Simulation summary

Au2AgSn3 (R-3c) by SevenNet-0 (machine-learned potential) -> formation energy -0.14 eV per atom
Al3P2As (P3m1) by GGA-PBEsol -> bulk modulus 82 GPa
MgPbO2 (P4mm) by rev-vdW-DF2 -> computed smallest direct gap 1.625 eV
InAlSb2 (P-4m2), under biaxial strain of -2.25% in the (001) plane by GW (G0W0 from PBE) -> computed band gap 1.03 eV
MoSe2, isolated sheet by HSE06@PBE -> ionization energy 5.44 eV
Ta5TiC6 (Cmmm) by GGA-PBEsol -> lattice constant a 4.422 Å, lattice constant c 4.423 Å, density 13.14 g/cm³, mean distance to the nearest neighbour 2.191 Å
BiSbTe2 (P3m1), ε_[1-100] = +1.2%, uniaxial by MACE-MPA-0+D3(BJ) (machine-learned potential) -> volume 33.3 Å³ per atom
CuP2 (P21/c), strained +2.25% in shear between [010] and [001] by GLLB-SC -> computed band gap 1.50 eV; vs measured: unstrained CuP2 (P21/c): band gap = 1.51 eV (optical absorption edge at room temperature)
HfRuTi2O8 (P2), on the lattice of HfZrTi2O8 by GGA-PBE -> largest spin moment on one atom 1.096 μB
Ni6Ag2BiSb (Pmm2) by r²SCAN -> density 9.668 g/cm³, mean distance to the nearest neighbour 2.465 Å, lattice constant a 4.165 Å, lattice constant b 5.026 Å, lattice constant c 7.374 Å, mean distance from the Ag site to its 8 nearest neighbours 2.684 Å
TiPdGe (P-62m), under biaxial strain of -1.5% in the (0001) plane, other dimensions fixed by GGA-PBE -> density of states within about 0.2 eV of the Fermi level 0.507 states/eV per atom, energy relative to the unstrained cell 7.859 meV/atom, mean in-plane stress, positive in tension -5.437 GPa
BN (P-6m2), under biaxial strain of +3% in the (0001) plane by GW (G0W0 from PBE) -> computed band gap 5.71 eV; vs measured: unstrained BN (P-6m2): optical gap = 6.04 eV (deep-UV cryogenic micro-photoluminescence of the exciton)
HfZr2GeO8 (P-4m2) by GGA-PBE -> computed smallest direct gap 1.006 eV
ScInGa2O6 (R3), under biaxial strain of +0.75% in the (0001) plane by HSEsol -> computed band gap 4.35 eV
In5P4As (R3m) by PET-MAD-S 1.6 (machine-learned potential) -> volume 26.2 Å³ per atom
BaIn2 (P4/nmm), ε_[110] = -4.5%, uniaxial by GGA-PBEsol -> lowest optical phonon at the zone centre (negative if imaginary) 49.44 cm⁻¹
Li8TiO6 (R-3) by GGA-PBEsol (remark: doubtful) -> electron effective mass 3.88 electron masses
hexagonal Ni2In, pressurized to 2 GPa by r²SCAN -> change in volume -1.237 %
TaNbW5Mo (R3m), under biaxial strain of -0.8% in the (0001) plane by GGA-PBEsol (remark: doubtful) -> density of states within about 0.2 eV of the Fermi level 0.382 states/eV per atom
K2Zn3N2Te (P6/mmm), pressurized to 1.5 GPa by HSE -> computed band gap 1.90 eV
Cu2GaInSe4 (I-4), under biaxial strain of +1.2% in the (001) plane by GGA-PBEsol -> energy relative to the unstrained cell 1.412 meV/atom, mean in-plane stress, positive in tension 0.832 GPa
ZrNi6Si6 (P6/mmm), ε_[0001] = +1.5%, uniaxial by GGA-PBEsol -> volume 12.1 Å³ per atom
MoWN2 (P-6m2), under biaxial strain of +2% in the (0001) plane, other dimensions fixed by GGA-PBEsol -> density of states within about 0.2 eV of the Fermi level 0.554 states/eV per atom, energy relative to the unstrained cell 20.14 meV/atom, mean in-plane stress, positive in tension 15.56 GPa
rock-salt TlBr (Fm-3m), -1.2% uniaxial strain along [001] by GGA-PBEsol -> lowest optical phonon at the zone centre (negative if imaginary) 57.51 cm⁻¹, mean electronic relative permittivity 5.444; vs measured: unstrained TlBr (Pm-3m): electronic permittivity = 5.64 (low temperature)
AlTaSe4 (I41md) by GGA-PBEsol -> volume 22.8 Å³ per atom
rock-salt RbH (Fm-3m), under biaxial strain of +1.5% in the (001) plane by GW (G0W0 from PBE) -> computed band gap 5.13 eV; vs measured: unstrained RbH (Fm-3m): optical gap = 4.91 eV (at an unstated temperature, by optical transmission)
Sn2Ge3Si3 (Cm), ε_[100] = +1%, uniaxial by GFN1-xTB (tight binding) -> energy relative to the unstrained cell 0.814 meV/atom, uniaxial stress, positive in tension 1.000 GPa
SnPbS2 (Fd-3m) by MACE-MPA-0 (machine-learned potential) -> energy relative to the P4/mmm order -0.559 meV/atom
Mg4TeO7 (F-43m), under biaxial strain of -2.4% in the (001) plane by GGA-PBEsol -> density 3.571 g/cm³, mean distance to the nearest neighbour 1.908 Å, shortest distance from Te to its first shell of neighbours 1.962 Å, longest distance from Te to its first shell of neighbours 1.971 Å, strain normal to the (001) plane 3.404 %
1T-PdSe2 (P-3m1) by GGA-PBEsol -> density of states within about 0.2 eV of the Fermi level 0.425 states/eV per atom, mean Fermi velocity 5.231 10⁵ m/s
layered perovskite Sr2MoO4, pressurized to 8 GPa by GGA-PBEsol -> lattice constant a 3.825 Å, lattice constant c 12.60 Å, density 6.040 g/cm³, mean distance to the nearest neighbour 2.084 Å, shortest distance from O to its first shell of neighbours 1.912 Å, longest distance from O to its first shell of neighbours 2.076 Å; vs measured: Sr2MoO4 (K2MgF4 type, I4/mmm) at ambient pressure: a = 3.92, c = 12.84 Å
K5AgS3 (P-62m), under biaxial strain of +1.5% in the (0001) plane by GGA-PBE -> strain normal to the (0001) plane -0.018 %